r2SCAN+rVV10 predicts that Cr₂Rb₉P₄H₅ [C2/m, #12] has an energy above competing phases of 48 meV/atom.
r2SCAN+U gives Ni₃Li₂O₅ [C2/m, #12] a density of 5.28 g/cm³ and a states at Fermi level of 0.177 per eV per atom.
PBEsol gives V₄LiS₈ [P-3m1, #164] a density of 3.59 g/cm³ and a states at Fermi level of 0.65 per eV per atom.
HSE06 gives Cr₂InAgTe₄ [I-42m, #121] a calculated band gap of 0.00 eV.
r2SCAN+rVV10 predicts that PdMgBr₆ [Pnn2, #34] has a density of 4.85 g/cm³ and a cohesive energy of 2.65 eV/atom.
r2SCAN+U predicts that FeF₂ [C2/m, #12] has a volume of 12.2 Å³ per atom. Measurements on FeF2 (P42/mnm) find a volume of 12.17 Å³/atom (diffraction).
PBE gives CoO₂H [Pnnm, #58] a density of 5.46 g/cm³, an energy above competing phases of 29 meV/atom and a cohesive energy of 4.40 eV/atom. When CoO2H (R-3m) is measured, the density is 4.6 g/cm³.
PBE predicts that TbCoGa [Pnma] has an energy of formation of -0.46 eV per atom.
r2SCANh gives NbBaLiS₄ [I-4, #82] a calculated least direct gap of 2.74 eV and a density of 3.19 g/cm³.
r²SCAN gives Bi₃PbRb₃ [Cm, #8] a net moment of 0.00 μB per atom.
HSE06 predicts that PtYSb [P6₃mc, #186] has a calculated band gap of 0.00 eV. In experiments on PtYSb (F-43m), the band gap is 0.16 eV (high-temperature resistivity).
r2SCAN+rVV10 gives VCrCsCl₆ [P3m1, #156] a calculated band gap of 0.84 eV.
r2SCAN+rVV10 predicts that EuPF₆Cl [P4/nmm, #129] has a calculated least direct gap of 2.03 eV.
r2SCAN+U gives TcVF₆ [R-3, #148] a largest atomic moment of 2.10 μB, a magnetisation of 0.00 T and a lead of parallel spins over the best other order of -108 meV per magnetic atom.
r2SCAN+rVV10 predicts that AlMn₂RbO₆ [R-3, #148] has an energy of formation of -2.43 eV per atom.
HSE06 gives K₂As [P4₂/mnm, #136] a calculated band gap of 1.01 eV.